Calculated properties

| formula | symmetry | system | method | remark | result | lab value |
|---|---|---|---|---|---|---|
| YInSTe | R3m | - | optPBE-vdW | - | energy of formation -1.31 eV per atom | - |
| orthorhombic C2CuN3 | Cmcm | - | r²SCAN+D3(BJ) | doubtful | energy of formation 0.27 eV per atom | - |
| gamma-O2Te | P212121 | -3.6% strain applied along the [100] axis | GGA-PBEsol | - | volume 14.7 Å³ per atom | unstrained O2Te (P212121): volume = 15.23 Å³/atom (diffraction) |
| Zr6GaZn | P-6m2 | - | N12 | - | energy of formation -0.23 eV per atom | - |
| MgZn4S4Se | R3m | - | PET-OMAD-S (machine-learned potential) | - | bulk modulus 68 GPa | - |
| monoclinic AlCaGaS2Se2 | P21 | -1.6% (010) biaxial strain | r²SCAN | - | volume 23.9 Å³ per atom | - |
| rhombohedral Al2As2In3Sb3 | R3m | under 1.5 GPa | PET-OMat-S (machine-learned potential) | - | lowest optical phonon at the zone centre (negative if imaginary) 25.24 cm⁻¹ | - |
| cubic CuHfInRh | F-43m | - | r²SCAN | - | density 11.57 g/cm³; mean distance to the nearest neighbour 2.778 Å; lattice constant a 6.415 Å; mean distance from the Cu site to its 8 nearest neighbours 2.778 Å | - |
| tetragonal HfInZr | P4/nmm | -3.6% (110) biaxial strain | r²SCAN+SOC | - | density of states within about 0.2 eV of the Fermi level 0.738 states/eV per atom | - |
| cubic IrKO6Rb2 | Fm-3m | - | GGA-PBEsol | - | shear modulus (Hill average) 17.21 GPa; Young's modulus (Hill average) 45.26 GPa; elastic constant C11 92.38 GPa; elastic constant C12 14.94 GPa; elastic constant C44 9.29 GPa | - |
| rhombohedral BaCaCdPd | R3m | - | MACE-MPA-0 (machine-learned potential) | - | elastic constant C44 14.33 GPa; Poisson's ratio (Hill average) 0.364; longitudinal speed of sound in a polycrystal 2.486 km/s; transverse speed of sound in a polycrystal 1.148 km/s; elastic Debye temperature 120.5 K | - |
| tetragonal AgAlGeS4 | I-4 | - | r²SCAN+D3(BJ) | - | mean electron mass 0.31 electron masses | - |
| cubic AlPd2Sn3 | Pn-3m | - | GGA-PBEsol | - | shear modulus (Hill average) 27.84 GPa; Young's modulus (Hill average) 76.31 GPa; highest zone-centre vibration of the computed cell 193.8 cm⁻¹; Poisson's ratio (Hill average) 0.370; longitudinal speed of sound in a polycrystal 4.144 km/s; transverse speed of sound in a polycrystal 1.880 km/s | - |
| ZrVSi | P4/nmm | on the lattice of NbVSi | r²SCAN | - | density of states within about 0.2 eV of the Fermi level 0.423 states/eV per atom; Drude plasma energy (mean over directions) 4.013 eV; Drude plasma energy (in the basal plane) 4.368 eV; Drude plasma energy (along c) 3.188 eV; resistivity times mean free path, ρλ (mean over directions) 14.67 10⁻¹⁶ Ω m²; resistivity times mean free path, ρλ (in the basal plane) 12.49 10⁻¹⁶ Ω m² | - |
| WP | P-6m2 | - | optB88-vdW | - | energy of formation -0.36 eV per atom | - |
| CsCl-type MnZn | - | - | DFT-LDA | - | net moment 1.33 μB per atom | - |